Q: What does AM05 give for Cu2ZnSnS4 (Pmn21)?
A: The theoretical widest DOS gap near the Fermi level EF is 0.601 eV and the theoretical occupied-unoccupied gap is 0.137 eV.

Task: estimate the DD-RSH-CAM result for Cd₆SSe₂Te₃ (Pmm2).
Answer: theoretical widest DOS gap near the Fermi level EF 1.617 eV and theoretical occupied-unoccupied gap 1.617 eV

Task: estimate the HSEsol result for a neutral Th vacancy in KThCuS3 (Cmcm) (36-atom cell).
Answer: theoretical widest DOS gap near the Fermi level EF 1.737 eV, theoretical occupied-unoccupied gap 0.881 eV, total spin moment per cell 4 Bohr magnetons and maximum local spin moment 0.349 Bohr magnetons
When undoped KThCuS3 (Cmcm) is measured, the optical gap is 2.95 eV (at an unstated temperature, by optical spectroscopy).

Task: estimate the r2SCAN50 result for CdZn₅SeTe₅ (P3m1).
Answer: theoretical widest DOS gap near the Fermi level EF 4.251 eV and theoretical occupied-unoccupied gap 4.251 eV

Q: What does r2SCAN+rVV10 give for Ta_Ca in powellite (CaMoO₄) (1 in 4)?
A: The theoretical widest DOS gap near the Fermi level EF is 2.163 eV and the theoretical occupied-unoccupied gap is 0.000 eV.
In the lab, undoped CaMoO4 (I41/a) shows a band gap of 4.76 eV (single crystal, optical absorption edge).

Task: estimate the DD-r2SCANH result for Ptᵢ⁰ in Rb₂PtAs₂ (C2/c) (30-atom cell).
Answer: theoretical widest DOS gap near the Fermi level EF 1.215 eV and theoretical occupied-unoccupied gap 1.215 eV

Q: What does hybrid DFT (HSE06) give for Al_Si (site 7 of 10) in SnGeSi₁₀ (Pmm2) (1 in 20)?
A: The theoretical widest DOS gap near the Fermi level EF is 0.405 eV and the theoretical occupied-unoccupied gap is 0.000 eV.

Task: estimate the hybrid DFT (HSE06) result for Mo_Sr (12-fold site) in n = 2 Ruddlesden–Popper Sr₃Ti₂O₇ (8.33% Mo).
Answer: theoretical widest DOS gap near the Fermi level EF 2.108 eV, theoretical occupied-unoccupied gap 1.122 eV and total spin moment per cell 4 Bohr magnetons
As measured, undoped Sr3Ti2O7 (layered perovskite, I4/mmm) has a band gap of 3.2 eV.

Q: What does hybrid DFT (HSE06) give for Vac_Al⁰ in HAlSO₅ (C2/c) (32-atom cell)?
A: The theoretical widest DOS gap near the Fermi level EF is 5.689 eV, the theoretical occupied-unoccupied gap is 0.105 eV, the total spin moment per cell is 3 Bohr magnetons and the maximum local spin moment is 0.725 Bohr magnetons.

Task: estimate the LC-ωPBE result for NbCl₃I (C2/m).
Answer: theoretical widest DOS gap near the Fermi level EF 7.057 eV and theoretical occupied-unoccupied gap 7.057 eV

Task: estimate the r2SCAN+D4 result for Cu_Si⁰ in Han purple (BaCuSi₂O₆) (I4/mmm) (40-atom cell) (remark: doubtful: the moment doesn't fit the electron count, so bands are partly filled on this k-mesh).
Answer: theoretical widest DOS gap near the Fermi level EF 1.714 eV and theoretical occupied-unoccupied gap 0.000 eV

Q: What does hybrid DFT (HSE06) give for Nb_Bi⁰ in BiNbO₄ (I4₁/a) (24-atom cell)?
A: The theoretical widest DOS gap near the Fermi level EF is 1.906 eV, the theoretical occupied-unoccupied gap is 1.336 eV, the total spin moment per cell is 2 Bohr magnetons and the maximum local spin moment is 1.496 Bohr magnetons.
When undoped BiNbO4 (phase not stated) is measured, the band gap is 2.6 eV.